Simulation summary

crystal; symmetry; case; method; remark; result; experiment
CoRu2Si6; Immm, #71; on the lattice of CoNi2Si6; DFT-LDA; -; electronic density of states near the Fermi level (within about 0.2 eV) 0.315 states/eV per atom; -
Mg2ScPO2; I4/mmm, #139; at 16 GPa; r2SCAN+rVV10; -; electronic density of states near the Fermi level (within about 0.2 eV) 0.015 states/eV per atom; -
Cr2SeTe; P4mm, #99; -; DFT-LDA; -; "electronic density of states near the Fermi level (within about 0.2 eV) 0.958 states/eV per atom; Fermi-surface average of v_F 2.098 10⁵ m/s; spin polarisation of the electronic states near the Fermi level 32.44 %; max. atomic spin moment m_s 0.238 Bohr magnetons"; -
TiNbCo4; F-43m, #216; +3.6% biaxial strain in the (111) plane, other dimensions held; DFT (PBEsol); -; "electronic density of states near the Fermi level (within about 0.2 eV) 1.509 states/eV per atom; spin polarisation of the electronic states near the Fermi level -20.33 %; max. atomic spin moment m_s 0.714 Bohr magnetons; average in-plane stress (tensile positive) 16.40 GPa"; -
TaW6Mo; P2/m, #10; +2% biaxial strain in the (001) plane, other dimensions held; WC; -; electronic density of states near the Fermi level (within about 0.2 eV) 0.430 states/eV per atom; -
NbO; Pm-3m, #221; -; WC; -; electronic density of states near the Fermi level (within about 0.2 eV) 0.376 states/eV per atom; -
VNbO4; Cmmm; -; DFT (PBE); -; "electronic density of states near the Fermi level (within about 0.2 eV) 0.557 states/eV per atom; spin polarisation of the electronic states near the Fermi level 84.31 %; max. atomic spin moment m_s 1.598 Bohr magnetons"; -
Rb2PdAgF6; I4/mmm, #139; -1% uniaxial strain along [001]; r2SCAN meta-GGA; -; "electronic density of states near the Fermi level (within about 0.2 eV) 0.358 states/eV per atom; E_strained − E_unstrained 0.463 meV atom⁻¹; uniaxial tensile stress (negative in compression) -0.911 GPa"; -
CoPb3S4; Cmmm, #65; on the lattice of SnPb3S4; DFT (PBE); -; "electronic density of states near the Fermi level (within about 0.2 eV) 0.587 states/eV per atom; spin polarisation of the electronic states near the Fermi level -96.67 %; max. atomic spin moment m_s 2.254 Bohr magnetons"; -
WMoReS6; -; sheet, +1.2% uniaxial strain in its plane, at right angles to a shortest lattice vector; DFT (PBEsol); -; "electronic density of states near the Fermi level (within about 0.2 eV) 0.480 states/eV per atom; E_strained − E_unstrained 1.053 meV atom⁻¹; in-plane uniaxial stress (+ tensile, − compressive) 1.139 N/m"; -
Ta3V2N5; Amm2, #38; -; DFT (PBEsol); -; electronic density of states near the Fermi level (within about 0.2 eV) 0.108 states/eV per atom; -
PtCdS2; P4/mmm, #123; -; DFT (PBE); -; "electronic density of states near the Fermi level (within about 0.2 eV) 0.320 states/eV per atom; Fermi-surface average of v_F 8.690 10⁵ m/s; polycrystalline shear modulus in the Voigt-Reuss-Hill approximation 37.04 GPa; polycrystalline Young's modulus (Hill) 99.02 GPa; second-order elastic constant C11 157.6 GPa; second-order elastic constant C12 106.6 GPa"; -
InP; P63/mmc; -; r2SCAN meta-GGA; -; "electronic density of states near the Fermi level (within about 0.2 eV) 0.325 states/eV per atom; Fermi-surface average of v_F 6.311 10⁵ m/s"; -
CoPdCu; P-3m1; -0.75% biaxial strain in the (0001) plane; DFT (PBEsol); -; "electronic density of states near the Fermi level (within about 0.2 eV) 0.913 states/eV per atom; spin polarisation of the electronic states near the Fermi level -60.59 %; max. atomic spin moment m_s 1.838 Bohr magnetons; E_strained − E_unstrained 2.052 meV atom⁻¹"; -
B2 CoAl; Pm-3m; +2.25% uniaxial strain along [001], other dimensions held; DFT (PBE); -; electronic density of states near the Fermi level (within about 0.2 eV) 0.428 states/eV per atom; -
WSO6; P4/mmm, #123; -; DFT (PBE); -; electronic density of states near the Fermi level (within about 0.2 eV) 0.582 states/eV per atom; -
rhombohedral Sb; R-3m, #166; at 1 GPa; DFT (PBEsol); doubtful; electronic density of states near the Fermi level (within about 0.2 eV) 0.084 states/eV per atom; -
HfZrTaSe6; -; sheet, +0.75% biaxial strain in its plane; DFT (PBE); -; electronic density of states near the Fermi level (within about 0.2 eV) 0.313 states/eV per atom; -
NbWSi2; Pmmm; at 3 GPa; WC; -; "electronic density of states near the Fermi level (within about 0.2 eV) 0.559 states/eV per atom; Fermi-surface average of v_F 6.452 10⁵ m/s"; -
CoNi2Si6; I4/mmm, #139; -; PW91; -; electronic density of states near the Fermi level (within about 0.2 eV) 0.150 states/eV per atom; -
KNaTa2S6; P4/mmm; at 8 GPa; r2SCAN+D3(BJ); doubtful; electronic density of states near the Fermi level (within about 0.2 eV) 0.254 states/eV per atom; -
Ti3VSi4; Pmmm; -2.4% uniaxial strain along [100]; DFT (PBEsol); -; "electronic density of states near the Fermi level (within about 0.2 eV) 0.588 states/eV per atom; uniaxial tensile stress (negative in compression) -3.814 GPa"; -
Ni3Fe; Pmmn, #59; +1.5% shear strain between [100] and [001]; DFT (PBE); -; "electronic density of states near the Fermi level (within about 0.2 eV) 0.883 states/eV per atom; spin polarisation of the electronic states near the Fermi level -63.61 %; max. atomic spin moment m_s 2.893 Bohr magnetons; E_strained − E_unstrained 0.535 meV atom⁻¹; shearing stress 0.882 GPa"; unstrained Ni3Fe (Pm-3m): ordered moment 2.75 μB (for Fe, neutron diffraction)
HgCdSeTe; R3m, #160; -; PBE+D3; -; "electronic density of states near the Fermi level (within about 0.2 eV) 0.508 states/eV per atom; Fermi-surface average of v_F 5.075 10⁵ m/s"; -
Be; P4_2/mnm, #136; -; DFT (PBE); -; electronic density of states near the Fermi level (within about 0.2 eV) 0.078 states/eV per atom; -
Ta4Mo2RuCo; R-3m; -; DFT (PBEsol); -; "electronic density of states near the Fermi level (within about 0.2 eV) 0.475 states/eV per atom; spin polarisation of the electronic states near the Fermi level 43.42 %; max. atomic spin moment m_s 1.028 Bohr magnetons"; -
TaPbSe2S2; -; freestanding sheet; DFT (PBEsol); -; electronic density of states near the Fermi level (within about 0.2 eV) 0.424 states/eV per atom; -
Hg; P6/mmm; +0.8% uniaxial strain along [0001]; DFT (PBE); doubtful; electronic density of states near the Fermi level (within about 0.2 eV) 0.148 states/eV per atom; -
Pt2AuSn; Fm-3m, #225; on the lattice of Ni2AuSn; r2SCAN meta-GGA; -; "electronic density of states near the Fermi level (within about 0.2 eV) 0.321 states/eV per atom; Fermi-surface average of v_F 11.26 10⁵ m/s"; -
Ba2MnCrO6; P4/mmm; -; r2SCAN meta-GGA; not the ground state; "electronic density of states near the Fermi level (within about 0.2 eV) 0.369 states/eV per atom; spin polarisation of the electronic states near the Fermi level 100 %; max. atomic spin moment m_s 2.670 Bohr magnetons"; -
WMoN2; P-3m1, #164; +2% biaxial strain in the (0001) plane; DFT (PBEsol); -; "electronic density of states near the Fermi level (within about 0.2 eV) 0.460 states/eV per atom; Fermi-surface average of v_F 6.971 10⁵ m/s"; -
beta-Pt2Si; -; +2.4% uniaxial strain along [0001]; DFT (PBE); -; "electronic density of states near the Fermi level (within about 0.2 eV) 0.217 states/eV per atom; E_strained − E_unstrained 2.527 meV atom⁻¹; uniaxial tensile stress (negative in compression) 2.496 GPa"; -